Ca1 H2 In1 N1 (P-6m2) was studied in rev-vdW-DF2, where its atomic volume equals 19.8 Å³ per atom.
MgLa2TiO6 (P4/mmm) was studied in MACE-MPA-0 (machine-learned potential), where its atomic volume equals 12.2 Å³ per atom. Experiment gives MgLa2TiO6 (P21/c) a volume of 12.10 Å³/atom (diffraction).